Simulation summary

formula & symmetry & case & functional & remark & result & lab value \\
\hline
SrCaCdS3 & C2/c, #15 & - & TASK & - & electron band mass 0.42 m₀ & - \\
Ba2HfS2Se2 & I4/mmm & +2.4% biaxial strain in the (001) plane & SG4 & - & minimum optical phonon frequency ω_min at the Γ point (imaginary modes negative) 42.94 1/cm & - \\
D03 Fe3Ga & Fm-3m & +4.5% shear strain between [001] and [110] & TM & - & DOS within ~0.2 eV of EF 0.963 states/eV per atom; mean carrier speed at the Fermi energy 2.678 10⁵ m/s; spin polarization near the Fermi level -50.72 %; highest spin moment of any atom 2.403 μB & unstrained Fe3Ga (Fm-3m): ordered moment = 2.18 μB (for Fe, 298 K, site D) \\
Zr2AlC & R3m, #160 & - & DFT-PBEsol & - & DOS within ~0.4 eV of EF 0.488 states/eV per atom & - \\
RbNaOsO4 & I-4, #82 & - & DFT-PBEsol & - & elastic tensor component C33 24.79 GPa; elastic tensor component C44 4.52 GPa; polycrystalline Poisson's ratio ν (Hill average) 0.330; aggregate compressional wave velocity VP 2.466 km/s; polycrystalline shear wave velocity 1.243 km/s; θD^el 150.4 K & - \\
MgSe2 & C2/m, #12 & - & DFT-HSE06 & doubtful: it includes the strain energy of another functional's geometry & ΔE (vs. Pnnm phase) 80.47 meV atom⁻¹ & - \\
SbNS2F6 & C2/m, #12 & at 3 GPa & PBEsol+D3(BJ) & - & minimum optical phonon frequency ω_min at the Γ point (imaginary modes negative) 68.25 1/cm & - \\
SnSi5 & P3m1, #156 & - & GFN1-xTB (tight binding) & - & atomic volume 23 A^3/atom & - \\
VRuRhPt & Pmmm & - & DFT-PBEsol & - & E_form -0.4 eV atom⁻¹ & - \\
H2InF5 & P1, #1 & - & DFT (LDA) & doubtful & direction-averaged hole mass mh (harmonic mean) 5.487 m₀ & - \\
CaMgAgAuCd & C2221 & - & PET-OMAD-S (machine-learned potential) & - & E_form -0.4 eV atom⁻¹ & - \\
Rb2SiH6 & Fm-3m, #225 & - & DFT-PBEsol & - & arithmetic mean of the Voigt and Reuss shear moduli 10.83 GPa; Young's modulus (Voigt–Reuss–Hill average) 27.33 GPa; elastic tensor component C11 32.72 GPa; elastic tensor component C12 12.31 GPa; elastic tensor component C44 11.27 GPa & - \\
PbGeSiN4 & Imma & - & DFT-r2SCAN & - & electron band mass 0.28 m₀ & - \\
HfNiCu & I4mm, #107 & - & DFT-HSE06 & - & calculated energy gap 0.0 eV & - \\
ScCuSi & P63/mmc & +1.6% biaxial strain in the (0001) plane, other dimensions held & DFT (LDA) & - & DOS within ~0.2 eV of EF 0.481 states/eV per atom; strain energy Es 8.268 meV atom⁻¹; average in-plane stress (tensile positive) 5.390 GPa & - \\
Ba2Ca2P2O & I4/mmm & - & PBE0 & - & calculated energy gap 1.8 eV & - \\
Ba3Sc4O9 & R-3, #148 & - & rigid-ion Morse (force field) & - & arithmetic mean of the Voigt and Reuss shear moduli 63.82 GPa; Young's modulus (Voigt–Reuss–Hill average) 164.5 GPa; polycrystalline Poisson's ratio ν (Hill average) 0.289; aggregate compressional wave velocity VP 6.407 km/s; polycrystalline shear wave velocity 3.491 km/s; θD^el 474.5 K & - \\
InTeS & Cmcm, #63 & - & DFT-PBEsol & - & a-axis length 3.931 Å; cell parameter along the b axis 13.86 Å; lattice parameter c 5.647 Å; crystallographic density Dx 5.925 g/cm³; average nearest-neighbor distance 2.685 Å; shortest Te nearest-neighbour distance 2.876 Å & - \\
HfZr2Rh6Ga3 & Immm & - & AM05 & doubtful: it includes the strain energy of another functional's geometry & E_form -0.9 eV atom⁻¹ & - \\
LiCdP & R-3m, #166 & - & DFT-PBEsol & - & minimum optical phonon frequency ω_min at the Γ point (imaginary modes negative) 59.98 1/cm & - \\
WAlO4 & P21/c, #14 & - & PET-OMAD-S (machine-learned potential) & - & atomic volume 10 A^3/atom & WAlO4 (C2/m): volume = 9.78 Å³/atom (diffraction) \\
Co4N & Pm-3m & +1.5% biaxial strain in the (111) plane & DFT-r2SCAN & without LO-TO splitting & highest phonon wavenumber at q = 0 (without LO–TO splitting) 646 1/cm & - \\
Ca5VO6 & C2/m & +2% uniaxial strain along [010] & MACE-MPA-0 (machine-learned potential) & not the ground state & atomic volume 14 A^3/atom & - \\
Heusler LiPd2Si & - & - & SCAN & - & DOS within ~0.2 eV of EF 0.395 states/eV per atom; mean carrier speed at the Fermi energy 8.077 10⁵ m/s & - \\
SrCaMgTeO6 & Cm, #8 & - & DFT-PBEsol & - & atomic volume 12 A^3/atom & - \\
AuSn2 & Pnnm, #58 & +1.5% biaxial strain in the (010) plane & DFT-r2SCAN & - & minimum optical phonon frequency ω_min at the Γ point (imaginary modes negative) 47.41 1/cm & - \\
Y3Au2CuAl3 & P-62m, #189 & - & DFT-r2SCAN & - & DOS within ~0.2 eV of EF 0.428 states/eV per atom & - \\
SnMoSe4 & Cm, #8 & - & r2SCAN+rVV10 & without LO-TO splitting & highest phonon wavenumber at q = 0 (without LO–TO splitting) 267 1/cm & - \\
BSi2As & I-42d, #122 & +1.5% biaxial strain in the (001) plane, other dimensions held & PET-MAD-S 1.6+D3(BJ) (machine-learned potential) & without LO-TO splitting & highest phonon wavenumber at q = 0 (without LO–TO splitting) 718 1/cm & - \\
Pt3Al & P-6m2, #187 & on the lattice of Au3Al & DFT-PBEsol & doubtful & mean carrier speed at the Fermi energy 5.424 10⁵ m/s & - \\
pyrochlore Lu2Ti2O7 & - & - & r2SCAN+D3(BJ)-ATM & without LO-TO splitting & highest phonon wavenumber at q = 0 (without LO–TO splitting) 808 1/cm & - \\
MnIrCoGe & F-43m, #216 & at 12 GPa & DFT-PBEsol & - & DOS within ~0.2 eV of EF 0.264 states/eV per atom; mean carrier speed at the Fermi energy 5.724 10⁵ m/s; spin polarization near the Fermi level 91.72 %; highest spin moment of any atom 3.239 μB & - \\